## CaAlF6 in Fm-3m, -0.75% uniaxial strain along [111]
vdW-DF3-opt1 results
V/N: 16.4 Å³/atom

## NiSn in P6₃/mmc
PET-OMat-S (machine-learned potential) results
V/N: 17.4 Å³/atom
experiment: volume 18.18 Å³/atom (diffraction)

## GaPSiS in P3m1
rev-vdW-DF2 results
computed direct band gap: 1.550 eV

## Ag₂ScF₅ in Immm, at the lattice parameters of Ag₂AlF₅
hybrid DFT (HSE06) results
computed direct band gap: 3.385 eV

## K₂HfWO₆ in Fm3̄m
DFT (LDA) results
remark: doubtful
electron effective mass m*: 0.44 m0

## δ′-NbN
DFT (r2SCAN) results
density of states within about 0.2 eV of the Fermi energy: 0.184 states/eV per atom
mean Fermi speed: 4.484 10⁵ m/s

## In2Ga3As4Sb in Cm
GFN1-xTB (tight binding) results
G_VRH: 20.81 GPa
Young's modulus (Voigt–Reuss–Hill average): 55.87 GPa
Hill-averaged Poisson ratio: 0.342
HV (empirical estimate): 3.142 GPa
polycrystalline P-wave velocity: 3.936 km/s
speed of sound (shear waves, polycrystal): 1.928 km/s

## CsLaO₂ in R3m
DSH results
computed VBM–CBM gap: 5.60 eV

## Ni₂Ag₃ in R3̄m
DFT-PBEsol results
remark: without LO-TO splitting
highest Γ-point phonon frequency: 242 1/cm

## IO₂F in Cc, biaxially strained by +3% in the (010) plane
PET-OMat-S+D3(BJ) (machine-learned potential) results
V/N: 16.9 Å³/atom

## CoPdNi₂N in P4/mmm
DFT (r2SCAN) results
remark: not the ground state; doubtful
V/N: 10.8 Å³/atom

## RuPdZn₂ in Fm3̄m
MACE-MPA-0 (machine-learned potential) results
G_VRH: 63.35 GPa
Young's modulus (Voigt–Reuss–Hill average): 165.8 GPa
C11: 194.4 GPa
C12: 119.2 GPa
C44: 89.85 GPa
Hill-averaged Poisson ratio: 0.308

## NiCuAs₂ in P3̄m1
hybrid DFT (HSE06) results
computed VBM–CBM gap: 0.00 eV

## NaMgP in P6̄m2
TPSSh results
computed VBM–CBM gap: 0.92 eV

## CaPtN in P4/mmm
PET-MAD-S 1.6 (machine-learned potential) results
formation energy from the elements: -0.79 eV atom⁻¹

## ordered MgS₀.₂Te₀.₈ in R3m
DFT-PBEsol results
remark: doubtful: two programs disagree under PBEsol
V/N: 31.0 Å³/atom

## Hf₂TaCN₂ in I4mm, at the lattice parameters of Hf₂ZrCN₂
vdW-DF-cx results
density of states within about 0.2 eV of the Fermi energy: 0.280 states/eV per atom

## ordered In₀.₂₅Al₀.₇₅Sb₀.₅As₀.₅ in Cm
MACE-MPA-0 (machine-learned potential) results
bulk modulus K: 53 GPa

## CaZn2PBr3 in Pm
DFT (r2SCAN) results
average Ca-site bond length (4 nearest neighbors): 2.779 angstrom

## V₃Nb₃Ir₂ in R32
DFT (r2SCAN) results
remark: doubtful: the average over energy may be far from the value at the Fermi level itself, and can even change the other way
density of states within about 0.2 eV of the Fermi energy: 0.603 states/eV per atom

## tetragonal YSi₂, (110) biaxial strain, ε∥ = +3%, ε⊥ = 0
DFT-PBEsol results
remark: without LO-TO splitting
highest Γ-point phonon frequency: 397 1/cm

## Au₂CuSn in R3m
DFT-PBEsol results
bulk modulus K: 110 GPa

## Al3BP3As in Pmm2, -1.5% biaxial strain in the (001) plane
DD-RSH-CAM results
computed direct band gap: 1.597 eV

## Ba₂LaNbO₆ in I4/m
hybrid DFT (HSE06) results
remark: without LO-TO splitting
highest Γ-point phonon frequency: 784 1/cm